Computed values

crystal & symmetry & system & theory & remark & result & observed \\
\hline
Ti3Eu4O10 & I4/mmm & - & DFT-PBE & - & maximum on-site magnetic moment 6.66 Bohr magnetons; μ0M 1.50 T; absolute value of the spin polarization at EF 77 %; energy of the lowest non-ferromagnetic order relative to the ferromagnetic state 1 meV per magnetic atom & - \\
TlZn2PtPd6 & Cmmm & - & DFT (r2SCAN) & - & bulk modulus K 161 GPa & - \\
ScHo3O6 & R-3 & - & DFT-PBE & 4f moments left out & magnetic moment 0.00 μ_B/atom & - \\
A15 V3As & Pm-3n & - & DFT (r2SCAN) & - & crystal density 7.27 g cm⁻³; energy relative to competing phases -96 meV/atom; cohesive energy 4.75 eV per atom; density of states at the Fermi level 0.40 per eV per atom & - \\
GeH4 & I4/mmm & - & r2SCAN+D4 & - & theoretical lowest direct bandgap 2.69 eV & - \\
TaTiAlO6 & P42nm & - & hybrid DFT (HSE06) & - & theoretical lowest direct bandgap 3.74 eV; crystal density 6.33 g cm⁻³; energy relative to competing phases 37 meV/atom & - \\
Ga2Ir2Cs & I4/mmm & - & DFT (r2SCAN) & - & crystal density 10.54 g cm⁻³; cohesive energy 4.05 eV per atom; density of states at the Fermi level 0.39 per eV per atom & - \\
Ru4NaO8 & I4/m & - & phonons alone in PBEsol, at 300 K & - & electron MFP at 300 K 1.7 nm & - \\
4H-SiC & P63mc & - & r2SCAN, on the structure from r2SCANh & - & high-frequency dielectric constant calculated with r2SCAN 6.60 & electronic permittivity = 6.56 (4-layer polytype, in the basal plane, long-wavelength limit of Cauchy fit to measured indices) \\
Cr2YGe2 & I4/mmm & - & DFT-PBE & - & theoretical electronic band gap 0.00 eV & - \\
AlNiTi & P-62m & - & DFT (r2SCAN) & - & formation enthalpy -0.58 eV per atom & - \\
CdNa2O2 & C2/c & - & DFT (r2SCAN) & - & clamped-ion permittivity ε∞ computed with the r2SCAN functional 3.71 & - \\
AuKTe & P63/mmc & - & rev-vdW-DF2 & - & crystal density 6.50 g cm⁻³; energy relative to competing phases -57 meV/atom; density of states at the Fermi level 0.03 per eV per atom & - \\
NbCsBr3 & P63/mmc & - & DFT-PBE & - & maximum on-site magnetic moment 1.38 Bohr magnetons; μ0M 0.00 T; energy of the lowest non-ferromagnetic order relative to the ferromagnetic state -163 meV per magnetic atom & - \\
Bi2MgBa5Sb2 & Cm & - & hybrid DFT (HSE06) & - & theoretical electronic band gap 1.17 eV & - \\
NaFe2F6 & P312 & double counting: following, kelvin: 600 & PBEsol+DMFT at 600 K, paramagnetic & probably too wide & band gap of the paramagnetic state from DMFT 5.2 eV & - \\